Simulation summary

[r²SCAN] triclinic OsSi2P4 (11-1) surface (P1, No. 1) (remark: may be polar): surface energy = 1.44 J/m2
[r²SCAN] orthorhombic Cu3SCl2 (Imm2, No. 44): net magnetic moment = 0.00 μB/atom
[r²SCAN] orthorhombic Nd2Ni2Al (011) surface (Immm, No. 71), nonmagnetic calculation: work function = 2.59 eV
[PBEsol] Pd5CuSn2 (Pbam): formation energy = -0.48 eV/atom
[r²SCAN] trigonal AlTiAsO6 (P321, No. 150): formation energy = -2.51 eV/atom
[r²SCAN] cubic CuSn4S8 (F-43m, No. 216): density = 4.56 g/cm³, energy above competing phases = 22 meV/atom, cohesive energy = 3.58 eV/atom, states at Fermi level = 0.23 per eV per atom
[HSE06] hexagonal gallium mononitride (P63/mmc, No. 194): computed least direct gap = 2.67 eV, computed band gap with spin-orbit coupling = 2.67 eV; vs observed: GaN (2H, P63mc): band gap 3.39 eV (direct); GaN (wurtzite, P63mc): band gap 3.4 eV (optical)
[r2SCAN+rVV10] tetragonal tellurium(IV) oxide (I41/a, No. 88): volume = 14.7 Å³/atom; vs observed: TeO2 (P41212): volume 14.70 Å³/atom (diffraction)
[r²SCAN] orthorhombic MgCr2Pt9 (Cmmm, No. 65): formation energy = -0.44 eV/atom
[r²SCAN] cubic Sc3Te4 (100) surface (I-43m, No. 217): adsorption energy of O by r2SCAN = -1.99 eV, adsorption energy of CO by r2SCAN = -0.80 eV, adsorption energy of O less that of CO by r2SCAN = -1.19 eV
[r²SCAN] tetragonal AgCu2Se2 (P-421m, No. 113): net magnetic moment = 0.00 μB/atom
[r²SCAN] BaCaMgWO6 (P1): formation energy = -2.97 eV/atom
[r²SCAN] monoclinic magnesium diarsenate (P21/c, No. 14), neutral missing O atom (VO): change of the net moment by a vacancy = 0.00 μB
[r²SCAN] Co2Zn (I4/mmm): largest atomic moment = 1.77 μB, magnetisation = 1.10 T, size of the spin polarisation at Fermi level = 43 %, lead of parallel spins over the best other order = 7 meV per magnetic atom
[r²SCAN] Y3Zr2Sn2Bi (Cmcm): volume = 26.1 Å³/atom
[r2SCAN+rVV10] tetragonal CsNb19Sb5Te4 (P4mm, No. 99): density = 6.91 g/cm³, energy above competing phases = 227 meV/atom, cohesive energy = 5.54 eV/atom, states at Fermi level = 0.68 per eV per atom
[r²SCAN] tetragonal MnPd2Zn (112) surface (I4/mmm, No. 139) (remark: on (112), with the saddle 0.32 eV below the gas): barrier to splitting gaseous H2S in r2SCAN = 0.00 eV
[r²SCAN] orthorhombic MgHgAs4 (131) surface (F222, No. 22) (remark: perhaps lowered by a distortion): surface energy = 0.46 J/m2
[r²SCAN] tetragonal ScZr2Pd2 (I4/mmm, No. 139): density = 7.60 g/cm³, cohesive energy = 5.37 eV/atom, states at Fermi level = 0.601 per eV per atom
[r²SCAN] tetragonal LiBaN (100) surface (P42/mmc, No. 131): work function = 1.64 eV
[r²SCAN] triclinic Hf7ZrO16 (11-3) surface (P-1, No. 2) (remark: with the H2O split): adsorption energy of H2O on a metal or metalloid ion = -1.47 eV, adsorption energy of H2O on a metal or metalloid ion less that of NH3 = -0.19 eV
[PBEsol] rhombohedral Sc6Hf21C25 (R-3m, No. 166): net magnetic moment = 0.00 μB/atom
[r²SCAN] triclinic Mg2Zr5O12 (P1, No. 1): bulk modulus = 189 GPa
[r2SCAN+D4] Ta4VO5(AsO4)5 (P4/n): bulk modulus = 77 GPa
[r²SCAN] Mg15ZnS16 (I-43m): electrons' distance to the next band at their edge = 0.25 eV, holes' least distance to the next band, among the states near their edge = 0.00 eV, hole mass in the lightest direction = 1.67 mₑ, hole mass in the heaviest direction = 1.67 mₑ, distance from the holes' edge to the other spin's = 0.00 eV, holes' distance to the next band at their edge = 0.00 eV
[r²SCAN] monoclinic InGaTa4Te4 (C2/m, No. 12): volume = 26.5 Å³/atom
[r²SCAN] TiPtAl (Pnma), no spin: volume = 15.9 Å³/atom
[r²SCAN] MgAl2GeO6 (R3): shear modulus = 137 GPa, Young's modulus = 341 GPa
[HSE06] monoclinic Pb2Ti4O9F2 (C2/m, No. 12): computed band gap = 3.74 eV; vs observed: optical gap 3.0 eV (at an unstated temperature, by diffuse reflectance spectroscopy)
[r2SCAN+rVV10] tetragonal RbMg2AsI2 (P-4m2, No. 115): volume = 34.5 Å³/atom
[r²SCAN] Fe2Al3Si3 (P21/c): volume = 13.0 Å³/atom; vs observed: volume 13.52 Å³/atom (294 K, diffraction)
[r²SCAN] monoclinic MgTi8O6 (101) surface (P2/m, No. 10): surface energy = 1.48 J/m2